Computed values

GaInN2 (P3m1), -1.5% biaxial strain in the (0001) plane
functional: HSE06@PBE
calculated electronic band gap: 1.47 eV
experiment: In0.5Ga0.5N (alloy, wurtzite, P63mc): band gap = 1.75 eV (film, 295 K, optical absorption)

Fe5Co3Pt2 (P4/mmm), on the lattice of Fe5Co3Ni2
functional: WC
calculated electronic band gap: 0.00 eV

Tl3BrI2 (P4/mmm)
functional: PBE
calculated electronic band gap: 1.86 eV

WZrSe5 (I4mm), at 3 GPa
functional: rSCAN
calculated electronic band gap: 0.00 eV

PtCu (I41/amd), on the lattice of NiCu
functional: PBEsol
calculated electronic band gap: 0.00 eV

fluorite-type strontium fluoride
functional: GW (G0W0@PBE)
calculated electronic band gap: 10.20 eV

layered lithium cobaltate (R-3m)
functional: r²SCAN
calculated electronic band gap: 1.85 eV

NbCrS2Se2 (P3m1), on the lattice of CrVS2Se2
functional: rev-vdW-DF2
remark: doubtful
calculated electronic band gap: 0.00 eV

B2 MgLi (Pm-3m), at 6 GPa
functional: PBE
calculated electronic band gap: 0.00 eV

RuZrSr2O6 (P4/mmm)
functional: LDA
remark: not the ground state
calculated electronic band gap: 0.00 eV

Ga4Sb3P (P-43m), +0.5% biaxial strain in the (001) plane
functional: r²SCAN
calculated electronic band gap: 0.16 eV

Al3ScO6 (P-3m1)
functional: PBE
calculated electronic band gap: 4.22 eV

Mg8S3Se5 (R3m)
functional: LDA
calculated electronic band gap: 2.66 eV

NiFe2Co (P4/mmm)
functional: LDA (VWN)
calculated electronic band gap: 0.00 eV

Sn3AlV12 (Pmmm), +2.25% biaxial strain in the (100) plane
functional: PBE
calculated electronic band gap: 0.00 eV

MgCaF4 (Cmmm), +3.6% uniaxial strain along [100]
functional: HSE06@PBE
calculated electronic band gap: 8.79 eV

Pb2SSe (Amm2)
functional: LDA
calculated electronic band gap: 0.70 eV
experiment: PbS0.5Se0.5 (alloy, Fm-3m): band gap = 0.33 eV (300 K)

Ru3Mo2 (R-3m), +2% biaxial strain in the (10-10) plane
functional: PBE
calculated electronic band gap: 0.00 eV

RuCdP2 (R3m)
functional: vdW-DF
calculated electronic band gap: 0.00 eV

Zn2SiGeN4 (Pc), +2% biaxial strain in the (001) plane
functional: HSE06@PBE
calculated electronic band gap: 3.87 eV

AlInYN3 (P3m1), -3% biaxial strain in the (0001) plane
functional: PBEsol
calculated electronic band gap: 1.22 eV

Mo5B2Si (I4/mcm)
functional: PBEsol
calculated electronic band gap: 0.00 eV
experiment: band gap = 0 eV (Mo5SiB2 type (T2 phase), a metal, no gap)

matlockite-type PbFBr
functional: HSE06@PBE
calculated electronic band gap: 2.98 eV

Al2GaN3 (Cmc21), -0.8% biaxial strain in the (001) plane
functional: PBEsol+D3(BJ)
calculated electronic band gap: 3.51 eV
experiment: Al2GaN3 (alloy, P63mc): band gap = 4.87 eV (film, optical transmittance and reflectance)

ruthenium oxide (P42/mnm), +1% uniaxial strain along [001], other dimensions held
functional: PBE
calculated electronic band gap: 0.00 eV
experiment: unstrained RuO2 (rutile, P42/mnm): band gap = 0 eV (metallic, no gap)

AlScN2 (P3m1), at 10 GPa
functional: GW (G0W0@PBEsol)
calculated electronic band gap: 3.18 eV

HfSn2S6 (P-3m1), -3% biaxial strain in the (0001) plane
functional: r2SCAN+D3(BJ)
calculated electronic band gap: 1.23 eV

Hf2ZrNbSi4 (Pmm2)
functional: r²SCAN
calculated electronic band gap: 0.00 eV

Ge2Sb2Se5 (Cm)
functional: HSE03
remark: doubtful: the gap is so narrow that the bands may be crossed or inverted
calculated electronic band gap: 0.14 eV

HInO2 (Pnnm)
functional: HSE06@PBE
calculated electronic band gap: 3.79 eV
experiment: HInO2 (phase not stated): band gap = 3.7 eV

ZnTe, sheet
functional: HSE06
calculated electronic band gap: 1.85 eV

GaSbSe3 (Pnma)
functional: LDA
calculated electronic band gap: 0.56 eV